DFT results

With optB86b-vdW, we obtain for HfNbLiCuSn4 (Pmm2) a calculated band gap of 0.00 eV. With DFT (PBEsol), we obtain for Fr3CuAg2Bi2 intermetallic (C2/m) (ordered C2/m structure with 67% unlike-atom pairs) a calculated band gap of 0.86 eV. Calculations on tungsten niobium chromium nitride (WNb2Cr2N5) (Imm2) with HSE12 yield a calculated band gap of 0.00 eV. With HSE06 hybrid DFT, we obtain for iron copper germanide (FeCuGe) (Cmcm) a calculated band gap of 0.00 eV. Calculations on Cu3Sn intermetallic (I4/mmm) with HSE06 hybrid DFT yield a calculated band gap of 0.00 eV. When Cu3Sn (Cmcm) is measured, the band gap is 0 eV (metallic, no gap). With HSE06 hybrid DFT, we obtain for SiSn (Pnnm) a calculated band gap of 1.01 eV. With CAM-B3LYP, we obtain for La2SnBr2 (R-3m) a calculated band gap of 3.37 eV. Calculations on Ag4CuCl5 (R3m) (+2.4% biaxial strain in the (0001) plane, other dimensions held) with HSE06 hybrid DFT yield a calculated band gap of 2.08 eV.